Hf (Fm-3m)
functional: r²SCAN
volume per atom: 22.3 Å³/atom
observed: Hf (P63/mmc): volume = 22.35 Å³/atom (diffraction)